{"formula": "Hf2V2FeRuNi2", "sg": "Pmm2", "case": "1 + 1 superlattice", "xc": "PET-OMat-S (machine-learned potential)", "V/N [Å³/atom]": 14.3}
{"formula": "tetragonal CaCoAuGe₂", "sg": "No. 119", "xc": "PET-OMat-S (machine-learned potential)", "V/N [Å³/atom]": 18.8}
{"formula": "NbPt3", "sg": "I4/mmm", "xc": "r²SCAN+D3(BJ)", "V/N [Å³/atom]": 15.4, "measured": "NbPt3 (P21/m): volume 15.35 Å³/atom (diffraction)"}
{"formula": "triclinic ScGaNb₂O₈", "sg": "No. 2", "case": "2:2 superlattice", "xc": "DFT (PBEsol)", "V/N [Å³/atom]": 11.1}